First-principles data

Cs₂Co₂O₅ (Aea2); r²SCAN+U; energy relative to competing phases: 104 meV atom⁻¹
Cs₂CrCl₄F₂ (C2/m); r²SCAN+U+rVV10; mass per unit volume: 3.40 g/cc; energy relative to competing phases: 72 meV atom⁻¹
Lu₂Fe₃Al (P6₃/mmc); r2SCAN; mean atomic volume: 16 Å^3/atom
BaAu₂As₂ (I4/mmm); r2SCAN; total magnetic moment per atom: 0.0 μB per atom
EuB₂O₃F₂ (Pnma); r2SCAN; maximum atomic magnetic moment μ_max: 6.82 μ_B; J_s: 1.04 T; energy advantage of parallel spin alignment over the best alternative arrangement: 1 meV per magnetic atom
Ti2Ru3RhSi2 (Pn-3m); r2SCAN; mean atomic volume: 13 Å^3/atom
Ag₃P₁₁ (Cm); PBE; mean atomic volume: 21 Å^3/atom; vs lab value: volume = 20.31 Å³/atom (diffraction)
K2CaMgP2 (Ibam); r2SCAN; mean atomic volume: 28 Å^3/atom
KCu₄S₄ (Cmmm); r²SCAN+rVV10; mean atomic volume: 20 Å^3/atom
SiB2O5 (Cc); PBE; heat of formation: -2.5 eV/atom
K3Ni2Br4Cl3 (Immm); r²SCAN+rVV10; mean atomic volume: 26 Å^3/atom
Re₂B (P6₃/mmc); r2SCAN; mass per unit volume: 17.74 g/cc; atomisation energy per atom: 7.32 eV/atom; Fermi-level density of states: 0.525 per eV per atom